{"compound": "Cr", "space_group": "Im-3m", "method": "PET-OMat-S (machine-learned potential)", "average volume per atom [A^3/atom]": 11.6, "observed": "volume 11.99 Å³/atom (diffraction)"}